First-principles data

At the DFT (PBEsol) level, HfZrSiO6 [P3m1] (remark: doubtful) shows a direction-averaged hole mass mh (harmonic mean) of 1.300 m₀.

According to DFT (PBEsol), the copper lead arsenide CuPbAs [P4₂/mmc, #131] has a density of 7.420 g/cm³, an average nearest-neighbor distance ⟨dNN⟩ of 2.481 Å, a length of lattice vector a of 4.491 Å, a c-axis lattice parameter of 7.673 Å and an average of the 2 shortest interatomic distances from the Cu site of 2.245 Å.

According to DFT (PBEsol), a sheet of Cu2WS4 has an EA of 4.08 eV.

According to WC, MoP [P-6m2] (+2.4% biaxial strain in the (0001) plane, other dimensions held) has a DOS within ~0.2 eV of EF of 0.444 states/eV per atom and an average electron speed at the Fermi level of 5.621 10⁵ m/s.

According to DFT (PBEsol), Al has a density of states at the Fermi level of 0.413 states/eV per atom and an average electron speed at the Fermi level of 14.32 10⁵ m/s.

At the PBE+U level, LiCoSbO₄ [Imma, #74] shows a length of lattice vector a of 6.027 Å, a lattice parameter b of 6.195 Å and a c-axis lattice parameter of 8.830 Å.

According to DFT (PBE), the strontium hafnium titanium oxide Sr₂HfTiO₆ [P4/mmm, #123] (at a pressure of 9 GPa) has a volumetric change of -4.795 %.

At the HSE06@PBE level, the barium strontium tin oxide BaSr₂Sn₃O₉ [P4/mmm, #123] shows a theoretical lowest direct bandgap of 3.579 eV.

According to MACE-MPA-0 (machine-learned potential), the lanthanum scandium oxide LaScO₃ [R3c, #161] has a volume of 13.6 Å^3/atom. As measured, LaScO3 (Pnma) has a volume of 13.31 Å³/atom (diffraction).

At the optB88-vdW level, the hafnium telluride HfTe₂ [P3̄m1, #164] (uniaxial [11̄00] strain of -4.5%, laterally clamped) shows a theoretical VBM–CBM gap of 0.00 eV.

At the r2SCAN meta-GGA level, a sheet of magnesium cadmium iodide MgCdI₄ (remark: without LO-TO splitting) shows a top zone-centre optical mode of 240 cm^-1.

According to PET-OMat-S (machine-learned potential), EuGeN₂ [P3m1, #156] has a bulk elastic modulus of 83 GPa.

At the MACE-MPA-0 (machine-learned potential) level, Ti3VO8 [P-4m2] (+3% uniaxial strain along [001]) shows a volume of 11.9 Å^3/atom.

At the DFT (PBE) level, MgGeN₂ [R3m, #160] (+2% biaxial strain parallel to (0001)) shows a volume of 12.7 Å^3/atom.

At the DFT (PBEsol) level, a sheet of niobium sulfide NbS₂ shows an average nearest-neighbor distance ⟨dNN⟩ of 2.460 Å, a separation of the outermost nuclei along the surface normal of 3.114 Å, a length of lattice vector a of 3.299 Å and an average of the 6 shortest interatomic distances from the Nb site of 2.460 Å.

According to PET-OMat-S (machine-learned potential), CsCl-type LiAg [Pm-3m] (+1% uniaxial strain along [110]) has a wavenumber of the lowest-lying optical phonon at the Brillouin zone centre (negative if imaginary) of 303.1 cm^-1.